First-principles data

Rh<sub>2</sub>HfSn (I4/mmm), (213) surface by r²SCAN => surface energy 1.7 J/m^2
Pb<sub>8</sub>Zr<sub>4</sub>Ti<sub>3</sub>GeO<sub>24</sub> (I4mm), (001) surface by r²SCAN (remark: may be polar) => surface energy 1.0 J/m^2
hexagonal perovskite Ba<sub>5</sub>Ta<sub>4</sub>O<sub>15</sub> by DD-RSH-CAM with spin-orbit coupling => calculated band gap E<sub>g</sub> 5.5 eV [experiment: band gap = 3.98 eV (powder, UV-vis diffuse reflectance)]
In<sub>4</sub>GeSb<sub>2</sub>Te (I-42m) by r2SCAN+rVV10 => bulk elastic modulus 45 GPa
AlAsO<sub>4</sub> (I-4) by r²SCAN => calculated smallest valence-to-conduction band separation at the same k-point 5.34 eV
CeZrIn6 (P4/mmm) by PBEsol => average volume per atom 23 Å³ per atom
Ta<sub>3</sub>SiN (Cmcm) by r²SCAN => formation energy per atom -0.8 eV/atom
Cu3 Nd1 S3(11-21) surface (P-31m, no. 162) by r²SCAN (remark: 4f levels left out) => IP 4.1 eV
orthorhombic SmVO<sub>3</sub> by r2SCAN+U+rVV10 (remark: 4f moments left out) => net spin moment 0.0 μB per atom
CaMn<sub>2</sub>Ge<sub>2</sub> (I4/mmm), (105) surface by r²SCAN => work function 3.6 eV
Ca<sub>2</sub>SnO<sub>4</sub> (Pbam), (011) surface by r²SCAN => surface energy 1.4 J/m^2
ZrCuSiAs-type LaZnAsO by HSE06 => calculated band gap E<sub>g</sub> 1.4 eV [experiment: band gap = 1.5 eV (tetragonal ZrCuSiAs-type, quoted from earlier work)]
MgTa<sub>2</sub>N<sub>4</sub> (Cmcm), Zn interstitial defect by r²SCAN => Zn binding energy (one added atom) -2.52 eV, insertion voltage for a single Zn atom -1.26 V, V(host + one Zn atom) − V(host) 14.9 Å^3, net cell magnetic moment change ΔM for one added Zn atom 0.00 μ_B
Mg<sub>2</sub>NF (I4<sub>1</sub>/amd) by HSE06 => average volume per atom 11 Å³ per atom [experiment: volume = 11.00 Å³/atom (diffraction)]
InTaF6 (Fm-3m) by r2SCAN+rVV10 => formation energy per atom -3.1 eV/atom
CsCaFe<sub>4</sub>P<sub>4</sub> (P4/mmm) by r²SCAN => bulk elastic modulus 52 GPa
spinel ZnIn<sub>2</sub>O<sub>4</sub> (Fd-3m) by a fit to the RPA's screening (on r2SCAN's bands) => range-separation parameter 1.39 Å⁻¹
CrNi<sub>3</sub>Sb<sub>4</sub> (P-3m1) by r²SCAN (remark: the magnetic order is undecided) => net spin moment 0.5 μB per atom
BaGa<sub>2</sub>GeSe<sub>6</sub> (P1) by DD-r2SCANH with spin-orbit coupling => calculated band gap E<sub>g</sub> 3.0 eV [experiment: BaGa2GeSe6 (R3): band gap = 2.81 eV]
chalcopyrite LiInS2 (I-42d) by r²SCAN => average volume per atom 23 Å³ per atom [experiment: LiInS2 (Pna21): volume = 22.43 Å³/atom (diffraction)]
Ge<sub>3</sub>Te<sub>4</sub> (R-3m) by r²SCAN => minimum site-exchange energy of two unlike atoms 0.72 eV
Lu<sub>2</sub>IrAg (Fm-3m) by r2SCAN+rVV10 => density 13.69 g/cc, formation energy ΔE<sub>cp</sub> relative to the most competing phases 6 meV atom⁻¹, crystal binding energy relative to isolated atoms 5.68 eV/atom, DOS at the Fermi level 0.50 per eV per atom
alpha-NdB<sub>3</sub>O<sub>6</sub> by r²SCAN => density 4.46 g/cc, formation energy ΔE<sub>cp</sub> relative to the most competing phases 11 meV atom⁻¹
BeAl<sub>2</sub>O<sub>4</sub> (Pnma) by r²SCAN => formation energy per atom -3.2 eV/atom [experiment: formation enthalpy = -2300.8 kJ/mol (chrysoberyl, 298.15 K)]
LuBiO<sub>4</sub> (P2/c) by r2SCAN for the defects, against the other code's G0W0 band edges => p-type doping limit above the G0W0 VBM 1.45 eV, n-type doping limit below the G0W0 CBM -0.24 eV
Ti<sub>15</sub>IrSi<sub>16</sub> (Cm) by r²SCAN => net spin moment 0.0 μB per atom
Sc<sub>5</sub>Bi<sub>4</sub>Se (R-3m) by r2SCAN+rVV10 => net spin moment 0.0 μB per atom
Ba<sub>2</sub>Ni<sub>2</sub>Rh (P-3m1) by r²SCAN => density 5.57 g/cc, formation energy ΔE<sub>cp</sub> relative to the most competing phases 17 meV atom⁻¹, crystal binding energy relative to isolated atoms 3.89 eV/atom, DOS at the Fermi level 0.60 per eV per atom
wurtzite-stannite Li<sub>2</sub>CdGeS<sub>4</sub> by r2SCAN+rVV10 => calculated band gap E<sub>g</sub> 2.8 eV [experiment: optical gap = 3.1 eV (at an unstated temperature, by diffuse reflectance)]
double perovskite Ca<sub>2</sub>ZnWO<sub>6</sub>, ion: Cu, by: interstitial, directions: 1 by a learned potential (on structures that it relaxed and DFT didn't) => copper interstitial migration energy along the most favorable pathway (machine-learning potential) 0.63 eV
NbWO<sub>5</sub> (P-1), (011) surface by r2SCAN+U => surface energy 0.9 J/m^2
CoSbSe (P2/m) by r²SCAN => net spin moment 0.1 μB per atom